DFT results

When As4Ga6PSb (space group R3, No. 146) is calculated with DFT-HSE06, the calculated smallest direct gap is 0.983 eV.
We ran DFT (LDA) on Cu2Mn2AsSb (space group P4mm) (+2.4% uniaxial strain along [001], other dimensions held) (remark: not the ground state) and found that its net moment is 1.25 μB/atom.
When Pb3S2Se (space group P-3m1, No. 164) ((0001) biaxial strain, ε = +1.6%) is calculated with DFT-HSE06, the calculated band gap is 0.31 eV.
When AsHg2K2Sb (space group P-6m2, No. 187) is calculated with DFT-PBEsol, the lattice constant a is 4.684 Å, the lattice constant c is 10.06 Å, the density is 5.876 g/cm³ and the mean distance to the nearest neighbour is 3.007 Å.
When W2SSe3 (space group Pmn21) (-2.25% biaxial strain in the (001) plane, other dimensions held) is calculated with PBE0@PBE, the calculated band gap is 1.93 eV.
We ran DFT-PBEsol on a 2D sheet of germanium(II) selenide (biaxial in-plane strain ε = +1.5%) and found that its electron affinity is 3.54 eV.
When AlInN4ScY (space group Cm, No. 8) (under uniaxial strain of +1.2% in the [001] direction) is calculated with PET-MAD-S 1.6 (machine-learned potential), the energy relative to the unstrained cell is 0.855 meV/atom and the uniaxial stress, positive in tension is 1.881 GPa.
When manganous bromide (space group C2/m, No. 12) ((001) biaxial strain, ε = -0.8%) is calculated with rVV10, the largest spin moment on one atom is 4.374 μB, the energy relative to the unstrained cell is 0.713 meV/atom and the mean in-plane stress, positive in tension is -0.542 GPa. Experimentally, unstrained MnBr2 (trigonal, P-3m1) has an ordered moment of 5 μB (for Mn, 1.35 K).
When D022 titanium trialuminide is calculated with DFT (LDA), the lowest optical phonon at the zone centre (negative if imaginary) is 206.8 cm⁻¹.
We ran PW91 on C3Cr2Nb4 (space group P-3m1, No. 164) (in the unit cell of Ta2Nb4C3) (remark: doubtful) and found that its density of states within about 0.2 eV of the Fermi level is 0.726 states/eV per atom.
We ran DFT-PBE on Y4P2O3 (space group P-6m2) and found that its volume is 18.4 Å³/atom.
We ran DFT-PBEsol on Al2Ga2InN5 (space group R3m, No. 160) (under uniaxial strain of -1.5% in the [1-100] direction) and found that its mean transverse strain is 0.398 %.
When Ga2SeTe (space group P-6m2, No. 187) is calculated with PBE+D3(BJ), the lattice constant a is 3.932 Å, the lattice constant c is 16.27 Å, the density is 5.275 g/cm³, the mean distance to the nearest neighbour is 2.512 Å, the shortest distance from Se to its first shell of neighbours is 2.525 Å and the longest distance from Se to its first shell of neighbours is 2.525 Å.
When S3Se5Sn4 (space group Cm, No. 8) (33% unlike-species pairs, Cm ordering) is calculated with DFT (LDA) (remark: doubtful: it includes the strain energy of another functional's geometry), the energy relative to the Cm order with 46% unlike pairs is 2.058 meV/atom.
We ran SevenNet-l3i5 (machine-learned potential) on HfPtSi (space group F-43m, No. 216) and found that its volume is 18.9 Å³/atom. In the lab, HfPtSi (Pnma) shows a volume of 15.91 Å³/atom (diffraction).
When GeSSe (space group P3m1) is calculated with PBE+D3(BJ) (remark: without LO-TO splitting), the top optical phonon is 351 cm-1.
When cubic perovskite CsCdF3 (space group Pm-3m) (+3.6% uniaxial strain along [001]) is calculated with HSE06@PBE, the calculated band gap is 5.17 eV.
When CMo4N5Ta2 (space group P3m1, No. 156) ((0001) biaxial strain, ε = -1%) is calculated with DFT-PBE, the density of states within about 0.4 eV of the Fermi level is 0.384 states/eV per atom, the energy relative to the unstrained cell is 4.514 meV/atom and the mean in-plane stress, positive in tension is -6.772 GPa.
We ran DFT-PBE on Sn3Ge5 (space group Pm) (+4.5% shear strain between [100] and [010]) and found that its energy relative to the unstrained cell is 5.504 meV/atom and its shear stress is 1.401 GPa.
We ran DFT-PBE on YNbO4 (space group P2/c) (+0.75% biaxial strain in the (010) plane) and found that its volume is 12.6 Å³/atom. Experiment gives unstrained YNbO4 (C2/c) a volume of 12.22 Å³/atom (diffraction).
When Cu3Ni3Sn2 (space group Pmm2, No. 25) (pressure: 4 GPa) is calculated with DFT-PBE, the density of states within about 0.2 eV of the Fermi level is 0.519 states/eV per atom.
When GdFe8AsP4 (space group Pmmn) is calculated with PBE+U, the calculated gap between filled and empty bands at the mesh's k-points, which can be wider than the band gap (0 if under 0.1 eV) is 0.00 eV.
When CuBi (space group P63/mmc) is calculated with PET-MAD-S 1.6 (machine-learned potential), the volume is 21.2 Å³/atom.
When InGaBiI (space group P63mc) is calculated with DFT-PBE, the lattice constant a is 5.166 Å, the lattice constant c is 13.04 Å, the density is 5.736 g/cm³ and the mean distance to the nearest neighbour is 2.877 Å.
We ran DFT-PBE on cobalt metal (space group Fm-3m, No. 225) and found that its density of states within about 0.2 eV of the Fermi level is 1.126 states/eV per atom, its mean Fermi velocity is 3.798 10⁵ m/s, its spin polarisation near the Fermi level is -73.50 %, its largest spin moment on one atom is 1.669 μB, its shear modulus (Hill average) is 99.52 GPa and its Young's modulus (Hill average) is 260.0 GPa. Experimentally, it has a Young's modulus of 199.7 GPa (β (fcc), 298 K). Experimentally, Co (cubic close-packed (fcc), nanocrystalline, Fm-3m) has an ordered moment of 1.8 μB (film, 21.6 nm, for Co, 300 K, SQUID magnetometry). Experimentally, Co (ε, hcp, P63/mmc) has a shear modulus of 77.3 GPa.
We ran PBEsol0 on BiSbS3 (space group P21/m) and found that its calculated band gap is 1.53 eV.
We ran DFT-r2SCAN on a 2D sheet of Mo2SSe3 (biaxial in-plane strain ε = +2.25%) and found that its calculated band gap is 1.17 eV.
When CuPt-ordered Ga2AsSb (space group R3m) (-3% uniaxial strain along [1-100]) is calculated with DFT (LDA), the density of states within about 0.2 eV of the Fermi level is 0.024 states/eV per atom, the energy relative to the unstrained cell is 6.905 meV/atom and the uniaxial stress, positive in tension is -2.922 GPa.
We ran rev-vdW-DF2 on chromium diselenide (space group P-3m1, No. 164) ((0001) biaxial strain, ε = -1.5%) and found that its volume is 19.5 Å³/atom.
We ran DFT-PBEsol on BeK4P2 (space group R-3m, No. 166) (remark: doubtful) and found that its static permittivity is 8.5.
We ran DFT-PBE on C2HgTi2 (space group P4mm, No. 99) (under uniaxial strain of -0.75% in the [110] direction) and found that its volume is 17.1 Å³/atom.
We ran revPBE on SSe2Sn5Te2 (space group Imm2, No. 44) (in the unit cell of Ge5SSe2Te2) and found that its density of states within about 0.2 eV of the Fermi level is 0.102 states/eV per atom.